{"formula": "Cs2Sn2Cl5I", "sg": "Amm2", "xc": "r2SCAN meta-GGA", "atomic volume [Å³/atom]": 37.7}
{"formula": "S1 Se6 Sn8 Te1", "sg": "Cmmm", "xc": "r2SCAN meta-GGA", "atomic volume [Å³/atom]": 27.5}
{"formula": "lead aluminum niobium oxide (Pb2AlNbO6)", "sg": "P4/mmm", "xc": "DFT (PBEsol)", "atomic volume [Å³/atom]": 12.1}
{"formula": "titanium tantalum tungsten nitride (Ti2TaW2N5)", "sg": "P3m1", "xc": "DFT-LDA", "atomic volume [Å³/atom]": 9.8}
{"formula": "Nb2Ni3RhAl6 intermetallic", "sg": "I4mm", "case": "20 GPa", "xc": "HSE06 hybrid DFT", "atomic volume [Å³/atom]": 12.3}
{"formula": "Ag1 Lu1 Se1 Te1", "sg": "R-3m", "xc": "r²SCAN+SOC", "atomic volume [Å³/atom]": 26.3}
{"formula": "Nb3Co2Cu intermetallic", "sg": "P-3m1", "xc": "optB88-vdW", "atomic volume [Å³/atom]": 14.6}
{"formula": "CoNiAl2", "sg": "P4/mmm", "xc": "SevenNet-0 (machine-learned potential)", "atomic volume [Å³/atom]": 11.8}
{"formula": "ZrFe5 intermetallic", "sg": "F-43m", "case": "5 GPa", "xc": "OFR2", "atomic volume [Å³/atom]": 12.5}
{"formula": "lanthanum yttrium selenide (LaY3Se6)", "sg": "Fdd2", "xc": "HSE06 hybrid DFT", "atomic volume [Å³/atom]": 30.4}
{"formula": "cadmium mercury telluride (CdHgTe2)", "sg": "I-42d", "xc": "DFT (PBEsol)", "atomic volume [Å³/atom]": 34.4}
{"formula": "Bi2 Cl1 Lu1 O4", "sg": "P4/mmm", "xc": "MACE-MPA-0 (machine-learned potential)", "atomic volume [Å³/atom]": 16.9, "experiment": "volume 16.18 Å³/atom (diffraction)"}
{"formula": "HgMg3Se4", "sg": "P-43m", "xc": "MS0", "atomic volume [Å³/atom]": 27.0}
{"formula": "Ge2 N4 Sn1", "sg": "R3m", "xc": "r2SCAN meta-GGA", "atomic volume [Å³/atom]": 11.0}
{"formula": "Pt5In intermetallic", "sg": "P-62m", "case": "(0001)-plane biaxial strain: +0.8%", "xc": "vdW-DF-cx", "atomic volume [Å³/atom]": 16.0}
{"formula": "B4 Ca2 Fe4 N1 O1", "sg": "Cmmm", "xc": "HSE06 hybrid DFT", "remark": "doubtful", "atomic volume [Å³/atom]": 11.2}